Simulation summary

| Crystal | Symmetry | Case | Theory | Remark | Result | lab value |
|---|---|---|---|---|---|---|
| Al₂BaO₆Sn | R32 | 1.5 GPa | GGA-PBE | - | volume 11.4 Å3/atom | - |
| Cd₂Mg₂S₃Se | Cmmm | under biaxial strain of +2% in the (010) plane, other dimensions fixed | PET-OMAD-S (machine-learned potential) | without LO-TO splitting | maximum zone-center phonon frequency (no LO-TO splitting) 270 cm^-1 | - |
| Ni3Au2Cd3 | Pmmm | +1.6% biaxial strain in the (001) plane | PET-OMAD-S (machine-learned potential) | - | lowest optical phonon frequency at Γ (imaginary shown as negative) 62.06 cm^-1 | - |
| AsPSrZn₂ | P3m1 | - | GGA-PBEsol | - | hole effective mass (harmonic mean over directions) 0.166 mₑ | - |
| CuO₂ | Fd-3m | -1% (001) biaxial strain | GGA-PBE | - | magnetic moment per atom 0.33 μB per atom | - |
| cubic CsGeI3 | Pm-3m | - | HSE06@PBE | doubtful: differences from other cells or methods may come from unequal k-meshes, smearings or other settings | theoretical smallest valence-to-conduction band gap at the same k-point 1.093 eV | CsGeI3 (R3m): band gap 1.63 eV |
| SeTe₃VW | P3m1 | - | rev-vdW-DF2 | - | calculated density 8.026 g/cm^3; mean nearest-neighbor separation 2.652 angstrom; lattice parameter a 3.496 angstrom; length of lattice vector c 13.62 angstrom; mean V-site bond distance (CN = 6) 2.611 angstrom | - |
| cubic antiperovskite Ca₃NP | - | - | HSE06@PBE | - | theoretical energy gap 1.93 eV | - |
| MoW₄ | R-3m | - | EAM (force field) | - | lowest optical phonon frequency at Γ (imaginary shown as negative) 144.5 cm^-1 | - |
| CdS₃SeZn₃ | P3m1 | +4.5% (0001) biaxial strain | GGA-PBEsol | - | theoretical energy gap 1.23 eV | - |
| zinc-blende MgSe | - | - | r²SCAN | - | ΔEf -1.47 eV atom⁻¹ | MgSe (NaCl type (B1), Fm-3m): formation enthalpy -272 kJ/mol (298 K) |
| AlGaIn₂Se₆ | R3 | uniaxial [0001] strain of +1.5% | GGA-PBEsol | - | mean ε_trans -0.367 % | - |
| HfSnSSe3 | P3m1 | at 3 GPa | PBE+D3(BJ) | - | volume 22.5 Å3/atom | - |
| delta′-NbN | P63/mmc | -1% uniaxial strain along [0001] | DFT-LDA | - | density of states within about 0.2 eV of the Fermi energy 0.205 states/eV per atom; avg. Fermi velocity vF 5.041 10⁵ m/s; E_strained − E_unstrained 2.033 meV per atom; stress along the uniaxial loading direction (positive for tension) -6.186 GPa | - |
| Ge₄PbSe₃Te₂ | R3m | +1.2% (0001) biaxial strain | optB88-vdW | - | volume 28.2 Å3/atom | - |
| Al₂Co | P-3m1 | spin-restricted | DFT-LDA | - | density of states within about 0.4 eV of the Fermi energy 0.663 states/eV per atom; energy relative to the ferromagnetically initialized state 1.19 meV per Co atom | - |